Simulation summary

Formula  Symmetry  Case  Method  Remark  Result  expt.
GdYPd6In  P3m1  -  DFT-PBEsol  -  volume 18 Å³ per atom  -
TaVPd10  C2/m  -  DFT-PBEsol  -  formation energy -0.3 eV per atom  -
Pt4AgTe8  I-4m2  Cl substituting for Te (4-fold site), 1 in 16  OFR2  doubtful: it includes the strain energy of another functional's geometry  substitution energy 0.0 eV  -
SnSi4  C2/c  Bi substituting for Si (site 2 of 4), 1 in 24  SevenNet-l3i5 (machine-learned potential)  -  substitution energy 0.9 eV  -
In4AlN2As3  Cm  silicon at the indium position (Si_In) (next to 4 As), 1 in 12  DFT-r2SCAN  -  density of states within about 0.4 eV of the Fermi level 0.095 states/eV per atom  -
Pb3Cd3S4Se2  Cm  aluminum at the cadmium position (Al_Cd) (next to 4 S), 1 in 9  WC  -  calculated widest gap near the Fermi level 0.902 eV; calculated gap between filled and empty levels 0.000 eV  -
FrNaTe  P4/nmm  -  r²SCANh  -  calculated band gap 2.7 eV  -
Ti4Co7Ge6  Im-3m  tin at the germanium position (Sn_Ge), 1 in 12  r²SCAN+rVV10  -  substitution energy 1.2 eV  -
VMnNi14  P4/mmm  neutral boron interstitial defect (B_i), 32-atom cell, from the pure elements  r²SCAN+rVV10  doubtful: it includes the strain energy of another functional's geometry  formation energy 0.1 eV  -
Li4Mg2SiGe  Cmm2  -  r²SCAN+D3(BJ)-ATM  -  calculated widest gap near the Fermi level 0.257 eV; calculated gap between filled and empty levels 0.257 eV  -
Mg3Sn2ZnO6  Pm  lead at the tin position (Pb_Sn) (site 1 of 2), 1 in 4  rVV10  -  substitution energy 0.1 eV  -
Sr3Zn3SiGe2  R32  -  DFT-r2SCAN  -  volume 24 Å³ per atom  -
MgCd2Hg2S5  I-4m2  (100) face, 4.1 Å film  DFT-PBEsol  -  electron affinity 4.1 eV  -
K3MgZn2As3O12  C2  -  DFT-r2SCAN  doubtful  hole mass (harmonic mean over directions) 6.439 m_e  -
GeO2  C2/m  (100) face, 13.7 Å film  DFT (LDA)  -  calculated band gap 2.5 eV  bulk GeO2 (rutile, P42/mnm): band gap 4.68 eV (10 K, optical absorption)
Te3SeO8  C2  -  MACE-MPA-0 (machine-learned potential)  doubtful: the cell and its end members may not have kept one structure  energy of mixing from TeO2 and SeO2 in the P41212 structure -3.753 meV/atom  -
InGaAsSb  Pmn2_1  neutral arsenic-site vacancy (V_As), 32-atom cell, from the pure elements  r²SCAN+SOC  doubtful: it includes the strain energy of another functional's geometry  formation energy 2.9 eV  -
Sc3HfPt12  P4/mmm  neutral platinum on the scandium site (Pt_Sc) (site 2 of 2), 32-atom cell  rMS-RPBEl  -  density of states within about 0.4 eV of the Fermi level 0.690 states/eV per atom  -
CoAu8  I4/mmm  (100) face, 4.3 Å film  DFT-r2SCAN  not the ground state; doubtful  density of states within about 0.2 eV of the Fermi level 0.393 states/eV per atom; spin polarisation near the Fermi level -16.28 %; largest spin moment on one atom 2.415 μB  -
BaAuNiF6  C2  -  DFT-PBEsol  -  largest spin moment on one atom 1.550 μB  -
CuCoS2  R-3m  -  r²SCAN+rVV10  -  mean electron effective mass 0.48 electron masses  -
ScSeS  P-1  -  r²SCAN+SOC  doubtful: it includes the strain energy of another functional's geometry  formation energy -1.7 eV per atom  -
PtNiCu2Al6  Cm  -  DFT-HSE06  -  density of states within about 0.4 eV of the Fermi level 0.179 states/eV per atom  -
Hf3TiN4  C2/m  -  WC  -  density of states within about 0.4 eV of the Fermi level 0.356 states/eV per atom  -
In3Al2P3Sb2  R3m  (11-20) face, 4.2 Å film  DFT-HSE06  doubtful: it includes the strain energy of another functional's geometry  surface energy 0.4 J/m²  -
LuSbI6  C2  -  HSE06+D3  -  calculated band gap 3.2 eV  -
rock-salt InN  Fm-3m  mercury at the indium position (Hg_In), 1 in 16  DFT-PBEsol  -  density of states within about 0.4 eV of the Fermi level 0.208 states/eV per atom  -
Au5In2  C2/c  (110) face, 9.6 Å film  HISS  doubtful: it includes the strain energy of another functional's geometry  surface energy 0.8 J/m²  -
In2HfCl2Br4  C2/m  (001) surface, 11.9 Å film  DFT-r2SCAN  -  calculated band gap 3.0 eV  -
EuCdPb  P63mc  -  DFT-r2SCAN  -  density of states within about 0.2 eV of the Fermi level 0.701 states/eV per atom; spin polarisation near the Fermi level 91.60 %; largest spin moment on one atom 6.566 μB  -
PtAg3  Pm-3m  Ga substituting for Ag, 1 in 24  optB86b-vdW  -  density of states within about 0.4 eV of the Fermi level 0.272 states/eV per atom  -
Ti2VMo2  R-3m  (0001) surface, 13.5 Å film  GAM  doubtful: it includes the strain energy of another functional's geometry  surface energy 3.0 J/m²  -